DFT results

Q: What does DFT (r2SCAN) give for cubic Laves phase GdFe2?
A: The Gd spin magnetic moment m_s is 7.63 Bohr magnetons and the Fe spin magnetic moment m_s is 2.62 Bohr magnetons.

Task: estimate the r2SCAN+D4 result for green phase Gd211.
Answer: Gd spin magnetic moment m_s 6.86 Bohr magnetons and Cu spin magnetic moment m_s 0.62 Bohr magnetons

Task: estimate the r2SCAN0 result for perovskite gadolinium scandate.
Answer: Gd spin magnetic moment m_s 6.89 Bohr magnetons

Task: estimate the PBE+D3 result for GdRh (Pm-3m).
Answer: Gd spin magnetic moment m_s 6.96 Bohr magnetons and Rh spin magnetic moment m_s 0.08 Bohr magnetons

Task: estimate the PBE+U result for orthorhombic gadolinium manganite.
Answer: Gd spin magnetic moment m_s 6.79 Bohr magnetons and Mn spin magnetic moment m_s 3.39 Bohr magnetons

Experiment gives GdB6 (Pm-3m) an ordered moment of 6.9 μB (for Gd, neutron diffraction).
Q: What does AM05 give for gadolinium hexaboride (GdB6) (Pm-3m, no. 221)?
A: The Gd spin magnetic moment m_s is 6.77 Bohr magnetons.

Q: What does BLYP give for C15 GdPt2?
A: The Gd spin magnetic moment m_s is 6.89 Bohr magnetons.

Task: estimate the r2SCAN+D3 result for scheelite gadolinium lithium fluoride.
Answer: Gd spin magnetic moment m_s 6.87 Bohr magnetons

Task: estimate the DFT (r2SCAN) result for Ba2GdInTe5 (barium gadolinium indium telluride) (Cmc2_1, no. 36).
Answer: Gd spin magnetic moment m_s 7.02 Bohr magnetons

Q: What does optB86b-vdW give for MgZn2-type GdRu2?
A: The Gd spin magnetic moment m_s is 6.97 Bohr magnetons and the Ru spin magnetic moment m_s is 0.14 Bohr magnetons.

Task: estimate the rVV10 result for Gd2O3 (Ia-3).
Answer: Gd spin magnetic moment m_s 6.79 Bohr magnetons

Q: What does AM05 give for gadolinium monosilicide (GdSi) (Pnma, no. 62)?
A: The Gd spin magnetic moment m_s is 7.01 Bohr magnetons.

Q: What does DFT-PBEsol give for GdAgGe (gadolinium silver germanide) (P-62m, no. 189)?
A: The Gd spin magnetic moment m_s is 6.98 Bohr magnetons.

Q: What does DFT-PBE give for Gd2CuO4 (I4/mmm)?
A: The Gd spin magnetic moment m_s is 6.78 Bohr magnetons and the Cu spin magnetic moment m_s is 0.00 Bohr magnetons.

Q: What does BEEF-vdW give for gadolinium gallium garnet (Gd3Ga5O12) (Ia-3d, no. 230)?
A: The Gd spin magnetic moment m_s is 6.85 Bohr magnetons.

Q: What does PBE+D3 give for zircon gadolinium vanadate?
A: The Gd spin magnetic moment m_s is 6.82 Bohr magnetons.